tetragonal Nb₅Ir₄Pd (space group P4/mmm) by MACE-MPA-0 (machine-learned potential) -> lowest zone-centre optic mode frequency (negative when imaginary) 42.05 cm⁻¹
rhombohedral LiRuSi₂O₆ (space group R3) by vdW-DF2 -> DOS within ~0.2 eV of EF 0.436 states/eV per atom, spin polarization ratio near the Fermi energy -96.91 %, highest spin moment of any atom 0.749 μB
TaTiNbMo5 (space group I4mm) by PET-OMat-S (machine-learned potential) -> bulk modulus B 211 GPa
Pb3HgZn3S7 (space group R3m) by DFT-LDA -> directional harmonic mean hole mass ⟨1/mh*⟩⁻¹ 0.479 m0
monoclinic Mn₃Co₂ (space group C2/c) by MACE-MPA-0 (machine-learned potential) -> lowest zone-centre optic mode frequency (negative when imaginary) 104.2 cm⁻¹
rhombohedral magnesium cyanamide (MgCN₂) (space group R3̄m), -1% axial strain in the [0001] direction by HSE06 hybrid DFT -> lattice parameter along the a axis 3.286 angstrom, unit-cell edge length c 13.95 angstrom, volumetric mass density 2.457 g/cc, mean NN distance 1.462 angstrom, shortest bond length from N to its first coordination sphere 1.218 angstrom, longest N–X distance (X = first-shell neighbor) 1.218 angstrom [experimental value: unstrained MgCN2 (R-3m): a = 3.273, c = 14.128 Å (powder X-ray diffraction)]
Hf4ZrFe5 (space group P4/mmm) by DFT (PBEsol) -> average volume per atom 15.0 Å^3/atom
tetragonal Pb₂SSe (space group I4₁/amd) by r2SCAN meta-GGA -> average volume per atom 28.1 Å^3/atom